Benchmark for C7H9ClN4O (P-1)

### Volume
| source | value | notes |
|---|---|---|
| r2SCAN+rVV10 | 9.23 Å³/atom | calculated |
| lab | 9.96 Å³/atom | 298 K, diffraction |